First-principles data

Calculations on tetragonal Hg<sub>5</sub>Se<sub>2</sub>Te<sub>3</sub> (#119) with r²SCAN yield a ΔH<sub>f</sub> of -0.20 eV per atom.

With GW (G0W0 from r2SCAN), we obtain for Sc2Ge2Se5 (Cm) a calculated largest energy gap near the Fermi level of 1.501 eV and a calculated HOMO-LUMO energy gap ΔE<sub>HL</sub> of 1.501 eV.

Calculations on the Li<sub>Al</sub> defect in tetragonal Pt<sub>3</sub>Al (#127) (1 in every 8 substituted) with HSE06 yield an electronic density of states near the Fermi level (within about 0.4 eV) of 0.440 states/eV per atom.

Calculations on FeNb2O6 (C2/m) with r²SCAN yield a mean atomic volume of 12.3 A^3/atom. Measurements on FeNb2O6 (Pbcn) find a volume of 11.43 Å³/atom (diffraction).

Calculations on an atomically thin sheet of monoclinic Mo<sub>4</sub>S<sub>5</sub>Se<sub>2</sub>Te (#6) (2L) with r2SCAN+D3(BJ)-ATM+SOC yield a hole effective mass (harmonic mean over directions) of 1.549 mₑ.

With HSE06, we obtain for the Pt<sub>Pd</sub> defect (4-fold site) in orthorhombic La<sub>2</sub>Pd<sub>3</sub>AgP<sub>4</sub> (#21) (1 in every 9 substituted) a substitution energy E<sub>sub</sub> of 0.14 eV.

With LDA, we obtain for Hg substituting for In (2-fold site) in IrIn3 (P42/mnm) (1 in 24) (remark: doubtful: it includes the strain energy of another functional's geometry) a substitution energy E<sub>sub</sub> of -0.30 eV.

With r2SCAN+D3(BJ)-ATM, we obtain for the (11-20) face of trigonal GaAl<sub>3</sub>N<sub>3</sub>As (#156) (t<sub>film</sub> = 8.2 Å) a surface energy of 0.81 J/m^2.

Calculations on the Al<sub>Si</sub> defect in orthorhombic PtSi<sub>2</sub> (#58) (1 in every 16 substituted) with r2SCAN-L yield an electronic density of states near the Fermi level (within about 0.4 eV) of 0.357 states/eV per atom.

Calculations on the (11-20) surface of Li6NCl3 (P-3m1) (7.2 Å film) with HSE06 yield an IP of 4.13 eV.

With MACE-MPA-0 (machine-learned potential), we obtain for orthorhombic Ru<sub>2</sub>Co<sub>2</sub>NiAl<sub>5</sub> (#38) a ΔH<sub>f</sub> of -0.65 eV per atom.

Calculations on hexagonal Zr<sub>2</sub>TiAl<sub>3</sub> (#194) with PET-MAD-S 1.6 (machine-learned potential) yield an arithmetic mean of the Voigt and Reuss shear moduli of 68.84 GPa, a polycrystalline Young's modulus (Hill) of 168.6 GPa, an elastic stiffness c11 of 190.0 GPa, an elastic stiffness c12 of 44.42 GPa, an elastic stiffness c13 of 67.50 GPa and an elastic stiffness c33 of 180.8 GPa.

With r²SCAN, we obtain for B20 CrGe (P213) an electronic density of states near the Fermi level (within about 0.2 eV) of 0.728 states/eV per atom, a near-E<sub>F</sub> spin polarization of 13.82 % and a largest local spin magnetic moment μ<sub>spin</sub> of 1.825 Bohr magnetons.

Calculations on SrGaN (P4/nmm) with HSE06 yield an electronic density of states near the Fermi level (within about 0.2 eV) of 0.138 states/eV per atom.

With r²SCAN, we obtain for the neutral V<sub>Au</sub> defect in rhombohedral PdAu<sub>2</sub>Zn<sub>2</sub> (#166) (35 atoms per supercell, pure elements as reference) an E<sub>form</sub> of 0.65 eV.

Calculations on the As<sub>Se</sub> defect (site 4 of 4) in hexagonal aluminum monoselenide (#186) (1 in every 24 substituted) with LDA yield a calculated largest energy gap near the Fermi level of 0.570 eV and a calculated HOMO-LUMO energy gap ΔE<sub>HL</sub> of 0.000 eV.

Calculations on an atomically thin sheet of 1T-SnSSe (1 layer thick) with rev-vdW-DF2 yield an average electron effective mass of 0.35 mₑ.

Calculations on the (11-20) face of trigonal InAlSbAs (#156) (t<sub>film</sub> = 17.3 Å) with N12 yield an EA of 3.98 eV.

With r²SCAN, we obtain for the (0 0 1) face of tetragonal TaTi<sub>4</sub>C<sub>5</sub> (#87) (t<sub>film</sub> = 4.3 Å) an electronic density of states near the Fermi level (within about 0.2 eV) of 0.317 states/eV per atom.

Calculations on the (1 0 0) face of tetragonal PdZn<sub>3</sub> (#139) (t<sub>film</sub> = 9.4 Å) with HSE06 yield a calculated electronic band gap of 0.00 eV.

Calculations on rhombohedral GaGeSe (#166) with HSE06+D3 yield a unit-cell edge length a of 3.873 Å, a length of lattice vector c of 33.99 Å, a mass per unit volume of 4.995 g/cm^3, an average nearest-neighbor distance of 2.440 Å and a mean interlayer distance of 11.33 Å.

With r2SCAN+SOC, we obtain for the (10-10) face of hexagonal Ca<sub>5</sub>ZnPb<sub>3</sub> (#193) (t<sub>film</sub> = 8.1 Å) a work function Φ of 3.91 eV.

Calculations on tetragonal Pt<sub>12</sub>Si<sub>3</sub>Ge (#111) with HSE06 yield an electronic density of states near the Fermi level (within about 0.4 eV) of 0.241 states/eV per atom.

Calculations on the neutral C<sub>i</sub> defect in tetragonal Cr<sub>8</sub>Ru (#139) (27 atoms per supercell) with r²SCAN yield a max. displacement of host atoms of 0.375 Å.

Calculations on cubic Cr<sub>4</sub>Ru<sub>8</sub>Be<sub>3</sub>Sn (#221) with r²SCAN yield a mean atomic volume of 12.6 A^3/atom.

With evGW0@r2SCAN, we obtain for orthorhombic InAl<sub>2</sub>Ga<sub>2</sub>Sb<sub>5</sub> (#44) a median optical transition energy E<sub>med</sub> of 4.170 eV.

With BEEF-vdW, we obtain for the Ta<sub>Al</sub> defect (4-fold site) in orthorhombic dicalcium aluminate (#46) (1 in every 8 substituted) (remark: doubtful: it includes the strain energy of another functional's geometry) a substitution energy E<sub>sub</sub> of 3.99 eV.

With PBEsol+DMFT, we obtain for monoclinic Ti<sub>5</sub>V<sub>3</sub>C<sub>2</sub>N<sub>2</sub> (#8) a largest long-lived d-shell local moment in the paramagnetic state of 0.198 Bohr magnetons, a maximum equal-time d-shell moment of 1.857 Bohr magnetons and a quasiparticle mass renormalization of 1.245.

Calculations on FeCo2Al8 (Immm) with PBEsol (remark: not the ground state) yield an electronic density of states near the Fermi level (within about 0.4 eV) of 0.327 states/eV per atom, a near-E<sub>F</sub> spin polarization of -0.86 % and a largest local spin magnetic moment μ<sub>spin</sub> of 0.836 Bohr magnetons.

With r²SCAN, we obtain for Hf substituting for La in Ba2LaTaO6 (C2/m) (1 in 4) (remark: doubtful: the moment doesn't fit the electron count, so bands are partly filled on this k-mesh) a cell spin magnetic moment of 0.622 Bohr magnetons and a largest local spin magnetic moment μ<sub>spin</sub> of 0.087 Bohr magnetons.

Calculations on a (001) slab of AgBS<sub>2</sub> (thickness ≈ 9 Å, indices referred to the ordered cell, Se substituted for the outermost S) with r²SCAN yield an EA of 4.14 eV.

Calculations on monoclinic CoPdAs<sub>6</sub> (#12) with MACE-MPA-0 (machine-learned potential) (remark: without LO-TO splitting) yield a top zone-centre optical mode of 266 1/cm.